How well do first-principles methods describe Tl3B3Se10 (P-1)?

Volume: calculated: r2SCAN 26.23 Å³/atom | lab: 24.92 Å³/atom (diffraction)